{"formula": "VFe2As", "sg": "I4/mmm", "xc": "GGA-PBE", "energy of formation [eV/atom]": -0.1}
{"formula": "ScAgSn", "sg": "F-43m", "xc": "r²SCAN", "energy of formation [eV/atom]": -0.3}
{"formula": "SrPt3", "sg": "Pm-3m", "xc": "r²SCAN", "energy of formation [eV/atom]": -0.4}
{"formula": "strontium manganese molybdenum oxide (Sr2MnMoO6)", "sg": "R-3, #148", "xc": "r²SCAN+U", "energy of formation [eV/atom]": -2.6}
{"formula": "manganese zinc arsenide (Mn2ZnAs2)", "sg": "P-4m2, #115", "xc": "r²SCAN+rVV10", "energy of formation [eV/atom]": -0.3}
{"formula": "HfZrPd2 intermetallic", "sg": "Amm2, #38", "xc": "r²SCAN", "energy of formation [eV/atom]": -0.7}
{"formula": "protactinium nickel silicide (Pa6Ni16Si7)", "sg": "Fm-3m, #225", "xc": "r²SCAN", "energy of formation [eV/atom]": -0.6}
{"formula": "calcium platinum arsenide (CaPtAs)", "sg": "I4_1md, #109", "xc": "r²SCAN", "energy of formation [eV/atom]": -1.2}
{"formula": "LT-CoLiO2", "experiment": "CoLiO2 (R-3m): formation enthalpy = -678.1 kJ/mol (powder, 298 K, high-temperature oxide melt drop solution calorimetry)", "xc": "HSE", "energy of formation [eV/atom]": -1.7}
{"formula": "As3F2Li3Sr4", "sg": "R3m, #160", "xc": "r²SCAN", "energy of formation [eV/atom]": -1.9}
{"formula": "copper manganese fluoride (CuMnF4)", "sg": "P1, #1", "xc": "r²SCAN+U", "energy of formation [eV/atom]": -2.4}
{"formula": "AsBaISr", "sg": "P-3m1, #164", "xc": "r²SCAN", "energy of formation [eV/atom]": -1.7}
{"formula": "CsLiPb2", "sg": "I-42d", "xc": "r²SCAN", "energy of formation [eV/atom]": -0.4}
{"formula": "Ti2NiPd intermetallic", "sg": "Pmm2, #25", "xc": "r²SCAN", "energy of formation [eV/atom]": -0.4}
{"formula": "Au2C4N4Pb", "sg": "P4/mmm, #123", "xc": "r²SCAN", "energy of formation [eV/atom]": 0.3}
{"formula": "thallium lutetium selenide (TlLuSe2)", "sg": "R-3m, #166", "xc": "r²SCAN+rVV10", "energy of formation [eV/atom]": -1.5}